DFT results

Crystal & Symmetry & Case & Theory & Remark & Result & experiment \\
\hline
SnO2 & P6222 & - & PBE & - & lowest optical phonon frequency at Γ (imaginary shown as negative) -93.51 1/cm & - \\
SrFePt & Imma, #74 & +2.4% axial strain along [100] at fixed cross-section & PBEsol & - & near-Fermi-level density of states (DOS, window half-width ≈ 0.2 eV) 0.828 states/eV per atom; spin polarization around the Fermi energy -57.74 %; max. atomic spin moment ms 2.669 μB; E_strained − E_unstrained 4.923 meV/atom; uniaxial stress σ (positive in tension) 3.388 GPa & - \\
ordered Cd₀.₇₅Zn₀.₂₅Se₀.₅Te₀.₅ & Cm, #8 & -3% axial strain along [001] at fixed cross-section & PET-OMat-S+D3(BJ) (machine-learned potential) & - & E_strained − E_unstrained 6.144 meV/atom; uniaxial stress σ (positive in tension) -2.223 GPa & - \\
Mo₃ReS₈ & P-6m2, #187 & under 6 GPa pressure & PBE+D3(BJ) & - & change in cell volume -7.967 % & - \\
ordered In₀.₆₂₅Ga₀.₃₇₅ & Pmmm, #47 & strained +6.75% in shear between [001] and [010] & revPBE+D3(BJ) & doubtful & near-Fermi-level density of states (DOS, window half-width ≈ 0.2 eV) 0.398 states/eV per atom & - \\
ordered Ga₀.₅Al₀.₅Sb & P3m1, #156 & - & PBE & - & E_form -0.15 eV per atom & - \\
Bi₄P₃Cl₃ & Cm, #8 & - & MACE-MPA-0 (machine-learned potential) & - & lowest optical phonon frequency at Γ (imaginary shown as negative) 15.47 1/cm & - \\
SnGeSi₄ & P3m1, #156 & - & r2SCAN & - & harmonic average of the effective mass of holes over crystal directions 0.171 m_e; polycrystalline shear modulus in the Voigt-Reuss-Hill approximation 55.60 GPa; VRH Young's modulus 135.1 GPa; c11 157.7 GPa; c12 41.20 GPa & - \\
BaPbTi₂O₆ & P4/mmm, #123 & - & PBEsol & doubtful & CBM effective mass 0.61 m_e & - \\
ordered W₀.₅Mo₀.₅SSe & Cm, #8 & (100)-plane biaxial strain: +0.75% & LDA & - & calculated direct gap Eg,dir 1.371 eV & W0.5Mo0.5SSe (alloy, P63/mmc): optical gap 1.74 eV (nanostructure, UV-Vis absorbance) \\
ordered Ta₀.₅Nb₀.₅MoCo₄ & P3m1, #156 & - & MACE-MPA-0 (machine-learned potential) & - & lowest optical phonon frequency at Γ (imaginary shown as negative) 77.22 1/cm & - \\
RbKMnF₄ & I4mm, #107 & (100)-plane biaxial strain: +1.5% & PBE & - & magnetization M 0.71 μ_B/atom & - \\
ordered CsO₃I₀.₅Br₀.₅ & Cm, #8 & (001)-plane biaxial strain: -1% & SevenNet-0 (machine-learned potential) & - & E_strained − E_unstrained 0.304 meV/atom; mean in-plane stress σ∥ (positive = tensile) -0.221 GPa & - \\
LiInTe₂ & R-3m, #166 & - & r2SCAN+SOC & doubtful & near-Fermi-level density of states (DOS, window half-width ≈ 0.2 eV) 0.095 states/eV per atom & - \\
tetragonal ZrO₂ & - & - & LDA & - & CBM effective mass 0.75 m_e & - \\
rock-salt GeC & Fm-3m, #225 & - & LAK & - & near-Fermi-level density of states (DOS, window half-width ≈ 0.2 eV) 0.355 states/eV per atom; mean Fermi velocity ⟨vF⟩ 6.998 10⁵ m/s & - \\
cubic BaSnO₃ & - & starting symmetry: Pmmm & PBEsol & - & mean atomic volume 14.1 Å³/atom & volume 13.87 Å³/atom (diffraction) \\
CaIn₂SbP & P6₃mc, #186 & - & PBE & - & mean atomic volume 29.0 Å³/atom & - \\
SnSi₆Ge₇ & R3, #146 & (0001)-plane biaxial strain: +1.6%, cell clamped out of plane & vdW-DF2 & - & calculated energy band gap 0.44 eV & - \\
TaTiS₂Se₂ & P3m1, #156 & - & vdW-DF2 & - & near-Fermi-level density of states (DOS, window half-width ≈ 0.2 eV) 0.502 states/eV per atom & - \\
In₂PBi & R3m, #160 & - & PET-MAD-S 1.6 (machine-learned potential) & - & mean atomic volume 31.6 Å³/atom & - \\
ordered Ta₀.₅Nb₀.₅N & Pmm2, #25 & - & revPBE & - & near-Fermi-level density of states (DOS, window half-width ≈ 0.2 eV) 0.058 states/eV per atom & - \\
GeSi3C6 & Cm & - & rSCAN & - & calculated energy band gap 0.00 eV & - \\
tetragonal BaTiO3 & P4mm & - & LDA & - & E_form -3.48 eV per atom & formation enthalpy -1660 kJ/mol (298 K, Barin's thermochemical tables) \\
MnNiP & P-62m, #189 & (10-10)-plane biaxial strain: +1.6% & PET-OMat-S (machine-learned potential) & - & mean atomic volume 11.5 Å³/atom & - \\
ordered Cd₀.₅Zn₀.₅S₀.₅Se₀.₅ & P3m1, #156 & fixed HgZnSSe cell & HSE06@PBE & - & calculated direct gap Eg,dir 2.154 eV & Cd0.5Zn0.5S0.5Se0.5 (wurtzite, P63mc): band gap 2.43 eV (film, 300 K, optical transmission) \\
Mn3Co3Ge2 & Amm2 & - & PW91 & - & magnetization M 1.03 μ_B/atom & - \\
SnO & - & sheet, +2% biaxial strain in its plane & SevenNet-0 (machine-learned potential) & without LO-TO splitting & highest optical phonon frequency at Γ 394 1/cm & - \\
KLi6BiO6 & R-3m & - & PBEsol & - & calculated energy band gap 1.52 eV & - \\
SnSSe & - & 2D sheet, uniaxial strain εxx = -2.4%, x ∥ shortest lattice vector & r2SCAN & doubtful & ionisation energy 6.48 eV & - \\
SnTe₂ & Fd-3m, #227 & - & SCAN & - & near-Fermi-level density of states (DOS, window half-width ≈ 0.4 eV) 0.603 states/eV per atom & - \\
AlPS2Te2 & C2 & - & PBE+D3(BJ) & - & E_form -0.27 eV per atom & - \\